* MgBe2Te3 [Cmc21]: r2SCAN meta-GGA calculated band gap 2.86 eV
* ZrW31 [Fm-3m]: r2SCAN meta-GGA calculated band gap 0.00 eV
* BiAlTeO6 [P-31c]: HSE06 hybrid DFT calculated band gap 3.88 eV
* alpha-Sn [Fd-3m]: r2SCAN+rVV10 calculated band gap 0.00 eV; vs experiment: band gap = 0.0 eV (α, 0 K)
* NdZrSb [I4/mmm]: DFT (PBEsol) (remark: 4f levels left out) calculated band gap 0.00 eV
* Ni7GeSi16 [Fm-3m]: r2SCAN meta-GGA calculated band gap 0.00 eV
* Sr8AgCu15O16 [C2/m]: HSE06 hybrid DFT calculated band gap 3.17 eV
* Sr2CuGaO3S [P4/nmm]: DD-r2SCANH with spin-orbit coupling calculated band gap 2.70 eV; vs experiment: band gap = 2.43 eV (powder, diffuse reflectance)